Simulation summary

At the LDA level, Pb3Cl2F4 (I4/mmm) shows a volume of 18.1 Å³/atom.
According to a learned potential, on a structure that the potential relaxed and DFT didn't, copper(II) sulphide (F-43m) has a volume by a learned potential, on a structure that it relaxed and DFT didn't of 17.23 Å³ per atom, a formation energy by a learned potential, on a structure that it relaxed and DFT didn't of -0.154 eV per atom and an energy above rivals by a learned potential, on a structure that it relaxed and DFT didn't of 100 meV per atom. Experiment gives CuS (P63/mmc) a volume of 17.01 Å³/atom (diffraction). Experiment gives CuS (covellite, P63/mmc) a formation enthalpy of -53.1 kJ/mol (298.15 K).
According to rev-vdW-DF2, KCa2CuCl6 (R3) has a formation energy of -2.05 eV/atom.
According to r²SCAN+rVV10, CuTaN2 (P63/mmc) has a density of 9.21 g/cm³, an energy above competing phases of 147 meV/atom and a cohesive energy of 6.25 eV/atom.